First-principles data

| Formula | Symmetry | Case | Functional | Remark | Result | measured |
|---|---|---|---|---|---|---|
| 2H-tungsten diselenide | P63/mmc, No. 194 | -1.5% uniaxial strain along [0001] | GW (G0W0 from PBE) | - | calculated smallest direct gap 1.944 eV | unstrained WSe2 (P63/mmc): smallest direct gap 1.62 eV (300 K, piezoreflectance) |
| Ta4Nb4SiCN4 | C222, No. 21 | -1.5% biaxial strain in the (001) plane | PET-MAD-S 1.6 (machine-learned potential) | - | cell volume per atom 13 Å³/atom | - |
| Al8P3As5 | Pm, No. 6 | -2.4% uniaxial strain along [001] | GFN1-xTB (tight binding) | - | energy relative to the unstrained structure 4.037 meV atom⁻¹; tension-positive uniaxial stress -2.496 GPa | - |
| TaAl5 | P6322, No. 182 | - | WC | doubtful | N(E) within ~0.4 eV of EF 0.468 states/eV per atom | - |